Calculated properties

DFT (LDA) predicts that Co3 Fe2 Ni3 (Pmmm, No. 47) has an atomic volume of 10 Å³ per atom.
PBEsol+SOC predicts that cubic lanthanum titanium trioxide (Pm-3m, No. 221) (external pressure of 4 GPa) has a N(E) within ~0.2 eV of E_F of 0.387 states/eV per atom.
rigid-ion Morse (force field) gives tetragonal strontium titanate (I4/mcm, No. 140) (remark: doubtful) an atomic volume of 12 Å³ per atom. Measurements on it find a volume of 11.84 Å³/atom (diffraction).
rev-vdW-DF2 gives germanium difluoride (P2_12_12_1, No. 19) an electron effective mass m* of 1.22 mₑ.
GLLB-SC predicts that GeSiO4 (C2) (remark: doubtful) has a reciprocal of the direction-averaged inverse hole effective mass of 5.173 mₑ.
DFT-PBEsol gives Ni (Cmcm) a DOS at E_F of 1.677 states/eV per atom, an average v_F of 2.231 10⁵ m/s, a spin polarisation near the Fermi level of -77.85 %, a max. atomic spin moment m_s of 0.638 μB and a structural energy difference ΔE relative to the fcc phase of 223.3 meV/atom. Experimentally, Ni (Fm-3m) has an ordered moment of 0.6 μB (for Ni, reduced to saturation at 0 K).
DFT-PBEsol predicts that Cd1 Cl6 Cs2 Sn1 (P4/mmm, No. 123) (remark: without LO-TO splitting) has a highest optical phonon frequency at Γ of 247 cm⁻¹.
AM05 gives w-boron nitride (P6_3mc, No. 186) an atomic volume of 6 Å³ per atom. Measurements on BN (F-43m) find a volume of 5.91 Å³/atom (diffraction).